First-principles data

monoclinic Ta4NbWCN5 in Pm, monoclinic, +0.75% uniaxial strain along [010]
functional: SevenNet-0 (machine-learned potential)
atomic volume: 11.5 Å3/atom

hexagonal ordered Ta0.5Nb0.5C in P-6, hexagonal, -0.8% biaxial strain in the (0001) plane
functional: DFT-PBEsol
atomic volume: 11.8 Å3/atom

monoclinic Ti2Mo9Cu in C2/m, monoclinic
functional: DFT-PBEsol
atomic volume: 15.0 Å3/atom

CoCu in R-3m
functional: MEAM (force field)
atomic volume: 11.6 Å3/atom

cubic Pb2ZrNbO6 in Fm-3m, cubic
functional: DFT-PBEsol
atomic volume: 14.0 Å3/atom

trigonal ordered In0.5Al0.5N in P3m1, trigonal, -2% biaxial strain in the (0001) plane
functional: PET-OMat-S (machine-learned potential)
atomic volume: 12.9 Å3/atom

cubic Y2O3
functional: SevenNet-0 (machine-learned potential)
atomic volume: 15.3 Å3/atom
expt.: volume 15.07 Å³/atom (298 K, diffraction)

tetragonal CaCdMo2O8 in I-4, tetragonal, +0.5% biaxial strain in the (100) plane
functional: DFT-PBEsol
atomic volume: 12.5 Å3/atom

SbAlO3 in R3m
functional: DFT-PBEsol
atomic volume: 11.2 Å3/atom

rhombohedral CaLu2FeO6 in R-3, rhombohedral
functional: MACE-MPA-0 (machine-learned potential)
atomic volume: 13.0 Å3/atom

L12 NiAu3 in Pm-3m
functional: SevenNet-l3i5 (machine-learned potential)
atomic volume: 16.4 Å3/atom

rhombohedral PbCdSeTe in R3m, rhombohedral, -1.5% uniaxial strain along [11-20]
functional: SevenNet-0 (machine-learned potential)
atomic volume: 29.0 Å3/atom

trigonal CdZnSSe in P3m1, trigonal, -0.75% biaxial strain in the (0001) plane
functional: PET-OMat-S (machine-learned potential)
atomic volume: 24.6 Å3/atom

rock-salt PbTe in Fm-3m, +1% uniaxial strain along [001]
functional: PET-MAD-S 1.6 (machine-learned potential)
atomic volume: 35.5 Å3/atom
expt.: unstrained PbTe (Fm-3m): volume 33.36 Å³/atom (120 K, diffraction)

monoclinic Fe2CoNi in P2/m, monoclinic, +1% uniaxial strain along [010]
functional: EAM (force field)
atomic volume: 11.5 Å3/atom

tetragonal NiSi3P4 in I-42m, tetragonal, +4.5% uniaxial strain along [110]
functional: DFT (LDA)
atomic volume: 17.4 Å3/atom
expt.: unstrained NiSi3P4 (I-42m): volume 17.22 Å³/atom (diffraction)

hexagonal LiNbO2 in P6_3/mmc, hexagonal, at 3 GPa
functional: PET-OMat-S (machine-learned potential)
atomic volume: 9.7 Å3/atom
expt.: LiNbO2 (P63/mmc) at ambient pressure: volume 9.66 Å³/atom (diffraction)

Ga2ScInN4 in P2/m
functional: DFT-PBEsol
atomic volume: 10.6 Å3/atom

trigonal MgCd2HgS4 in P3m1, trigonal
functional: PET-OMat-S (machine-learned potential)
atomic volume: 25.6 Å3/atom

tetragonal Sr2SnRuO6 in P4/mmm, tetragonal
functional: DFT-PBE
remark: doubtful
atomic volume: 13.2 Å3/atom

orthorhombic Ba3LaAs2 in Immm, orthorhombic
functional: DFT-PBEsol
atomic volume: 33.5 Å3/atom

rhombohedral NbS2 in R-3m, rhombohedral
functional: GFN1-xTB (tight binding)
atomic volume: 16.0 Å3/atom

AlAs, -1% uniaxial strain along [111]
functional: r²SCAN+D4
atomic volume: 22.5 Å3/atom
expt.: unstrained AlAs (F-43m): volume 22.67 Å³/atom (diffraction)

cubic Ba2TiSnO6 in Fm-3m, cubic, +1.2% biaxial strain in the (001) plane
functional: PET-OMat-S (machine-learned potential)
atomic volume: 14.1 Å3/atom